Within HSE06+SOC, holes in AgCu3In4Te8 [P1] is found to have a thermoelectric power at room temperature and a carrier density of 1e+18 cm⁻³ of 438 uV/K, a thermoelectric power at room temperature and a carrier density of 1e+19 cm⁻³ of 245 uV/K, a thermoelectric power at room temperature and a carrier density of 1e+20 cm⁻³ of 87 uV/K and a thermoelectric power at room temperature and a carrier density of 1e+21 cm⁻³ of 22 uV/K.
Within r2SCAN+U and HSE06, low-temperature 2H-BaMnO₃ is found to have a low-frequency dielectric constant of 23.3.
Within DFT-r2SCAN, Zr3Rh [Cmcm] is found to have a ħω_p,a of 3.6 eV, a b-axis plasma energy of 2.7 eV and a Drude plasma energy ħω_p in the c direction of 2.9 eV.
Cs₂ZrO₃ [Cmcm, orthorhombic] was studied in DFT-HSE06, where its electronic part of the relative permittivity (ε_el) equals 3.19, its refractive index equals 1.79, its birefringence δ equals 0.057, its sub-bandgap reflectance equals 0.080 and its optical polarizability equals 13.2 Å³ per formula unit.
Within DFT-r2SCAN, pyrochlore Lu₂Ti₂O₇ [Fd-3m, cubic] is found to have a wavenumber ν̃ of the most intense IR line of 375 1/cm, an intensity of the strongest infrared line of 5356 km/mol, a combined IR intensity of all vibrational modes of 18839 km/mol and a maximum polar-mode LO frequency ω_LO of 729 1/cm.
Conduction electrons in ScP₃O₉ [Cc, monoclinic] was studied in r2SCAN+SOC (remark: The electrons are so heavy that they may hop rather than move in bands, which the calculation assumes), where its thermoelectric power at 600 K and a carrier density of 1e+18 cm⁻³ equals -786 uV/K, its thermoelectric power at 600 K and a carrier density of 1e+19 cm⁻³ equals -588 uV/K, its thermoelectric power at 600 K and a carrier density of 1e+20 cm⁻³ equals -389 uV/K and its thermoelectric power at 600 K and a carrier density of 1e+21 cm⁻³ equals -193 uV/K.
Within r2SCAN+U and HSE06, Mn3B7O13I [F-43c] is found to have a max. thickness-shear k² of 6.3 %, a maximum effective transverse piezoelectric coefficient e_31,f of 0.92 C m⁻² and a highest figure of merit for piezoelectric energy harvesting of 7.9 GPa.
Electrons in Tl2CdSnTe4 [I-42m] was studied in r2SCAN+SOC (remark: The undoped crystal's own electrons and holes change the coefficient by 10 μV/K or more up to 10¹⁸ per cm³ at 600 K and up to 10¹⁹ at 900 K, and the second set's often at heavier doping and lower temperature too. Those values hang on the gap, and on giving electrons and holes the same relaxation time. r2SCAN usually makes a gap too narrow. HSE06 gives these bands a gap of 0.68 eV), where its largest ratio of power factor to scattering time at room temperature with a thermopower of at least 100 μV/K in magnitude equals 11 ×10¹⁰ W/(m K² s).
Ba₅Cr₃O₁₂F [P6₃, hexagonal] was studied in r2SCAN+U (remark: without LO-TO splitting), where its highest phonon wavenumber at q = 0 (without LO–TO splitting) equals 890 1/cm.
Within r2SCAN and HSE06, V4O5(AsO4)2 [P1] is found to have a wavenumber ν̃ of the most intense IR line of 547 1/cm, an intensity of the strongest infrared line of 1811 km/mol, a combined IR intensity of all vibrational modes of 18226 km/mol and a maximum polar-mode LO frequency ω_LO of 960 1/cm.
Conduction electrons in mullite-type Bi₂Ga₄O₉ was studied in r2SCAN+SOC, where its maximum S²σ/τ at room temperature equals 4.0 ×10¹⁰ W/(m K² s), its maximum S²σ/τ at 600 K equals 12 ×10¹⁰ W/(m K² s) and its maximum S²σ/τ at 900 K equals 20 ×10¹⁰ W/(m K² s).
Within DFT-r2SCAN, RbVO2(SO4) [P212121] (remark: signs depend on the cell's orientation) is found to have a r63^ion of -0.76 pm/V, a r41^ion of -0.75 pm/V and a r52^ion of -0.36 pm/V.
ZnGa₂SiAs₄ [I-42m, tetragonal] was studied in HSE06+SOC, where its thermoelectric power of the undoped crystal parallel to the a axis at 900 K equals -441 uV/K and its intrinsic Seebeck coefficient along the c axis at 900 K equals -291 uV/K.
Within r2SCAN+rVV10, La3GeS6 [Cmc21] is found to have a calculated bandgap energy of 0.23 eV.
Within r2SCAN+rVV10 and r2SCAN, α-MoO₃ is found to have a phonon frequency ω of the mode with the highest Raman intensity of 786 1/cm, a percent of the area under the Raman spectrum due to the strongest band of 48, a Raman efficiency of the strongest peak of 4100 ×10⁻⁹ per cm per sr, a total Raman scattering efficiency of 8600 ×10⁻⁹ per cm per sr and a directionally averaged high-frequency permittivity of 5.06. Experiment gives it an electronic permittivity of 5.7.
LiCaAlN2 [P21/c] was studied in DFT-r2SCAN, where its formation energy equals -1.23 eV/atom.
Hole carriers in Cu₂MgRh₄S₈ [R-3m, rhombohedral] was studied in HSE06+SOC, where its thermoelectric power at 900 K and a carrier density of 1e+18 cm⁻³ equals -280 uV/K, its thermoelectric power at 900 K and a carrier density of 1e+19 cm⁻³ equals 514 uV/K, its thermoelectric power at 900 K and a carrier density of 1e+20 cm⁻³ equals 428 uV/K and its thermoelectric power at 900 K and a carrier density of 1e+21 cm⁻³ equals 231 uV/K.
Within r2SCAN+SOC, conduction electrons in Sr₂La₂MgTi₃O₁₂ [P1, triclinic] is found to have a maximum S²σ/τ at room temperature of 7.6 ×10¹⁰ W/(m K² s), a maximum S²σ/τ at 600 K of 15 ×10¹⁰ W/(m K² s) and a maximum S²σ/τ at 900 K of 21 ×10¹⁰ W/(m K² s).
CdSnF₆ [R-3, rhombohedral] was studied in DFT-r2SCAN, where its volume equals 15.0 Å³/atom. In experiments on it, the volume is 15.06 Å³/atom (diffraction).
BaDy₂PdO₅ [P4/mbm, tetragonal] (absolute temperature 600 K) was studied in DFT-r2SCAN, where its wavenumber below which vibrational modes carry 50% of the heat current equals 63 1/cm and its wavenumber below which vibrational modes carry 90% of the heat current equals 379 1/cm.
Hole carriers in ZnSnSbAs [R3m, rhombohedral] was studied in r2SCAN+SOC (remark: The undoped crystal's own electrons and holes change the coefficient by 10 μV/K or more up to 10¹⁹ per cm³ at 300 K, up to 10²⁰ at 600 K and up to 10²⁰ at 900 K, and the second set's often at heavier doping and lower temperature too. Those values, of which some even have their sign reversed, hang on the overlap, and on giving electrons and holes the same relaxation time. r2SCAN can close a real gap. HSE06 gives these bands a gap of 0.24 eV), where its thermoelectric power at 600 K and a carrier density of 1e+18 cm⁻³ equals -57 uV/K, its thermoelectric power at 600 K and a carrier density of 1e+19 cm⁻³ equals -8 uV/K and its thermoelectric power at 600 K and a carrier density of 1e+20 cm⁻³ equals 124 uV/K.
PtGe₂ [Pnnm, orthorhombic] (absolute temperature 300 K) was studied in DFT-r2SCAN, where its median group speed of heat-carrying modes in the direction of best heat conduction equals 2.0 km s⁻¹ and its median lifetime of the phonons responsible for heat conduction along the easiest heat-flow direction equals 28 ps.
Within r2SCAN+SOC, hole carriers in Sr₂ZnSbN [P2₁/m, monoclinic] (remark: The undoped crystal's own electrons and holes change the coefficient by 10 μV/K or more up to 10¹⁹ per cm³ at 900 K, and the second set's often at heavier doping and lower temperature too. Those values hang on the gap, and on giving electrons and holes the same relaxation time. r2SCAN usually makes a gap too narrow. HSE06 gives these bands a gap of 1.00 eV) is found to have a thermoelectric power at 900 K and a carrier density of 1e+18 cm⁻³ of 310 uV/K, a thermoelectric power at 900 K and a carrier density of 1e+19 cm⁻³ of 351 uV/K, a thermoelectric power at 900 K and a carrier density of 1e+20 cm⁻³ of 184 uV/K and a thermoelectric power at 900 K and a carrier density of 1e+21 cm⁻³ of 52 uV/K.
Within r2SCAN+SOC, electrons in BaPdTe [I41md] (remark: The undoped crystal's own electrons and holes change the coefficient by 10 μV/K or more up to 10¹⁸ per cm³ at 600 K and up to 10¹⁹ at 900 K, and the second set's often at heavier doping and lower temperature too. Those values, of which some even have their sign reversed, hang on the gap, and on giving electrons and holes the same relaxation time. r2SCAN usually makes a gap too narrow. HSE06 gives these bands a gap of 1.08 eV) is found to have a thermoelectric power at 900 K and a carrier density of 1e+18 cm⁻³ of 119 uV/K, a thermoelectric power at 900 K and a carrier density of 1e+19 cm⁻³ of -195 uV/K, a thermoelectric power at 900 K and a carrier density of 1e+20 cm⁻³ of -370 uV/K and a thermoelectric power at 900 K and a carrier density of 1e+21 cm⁻³ of -192 uV/K.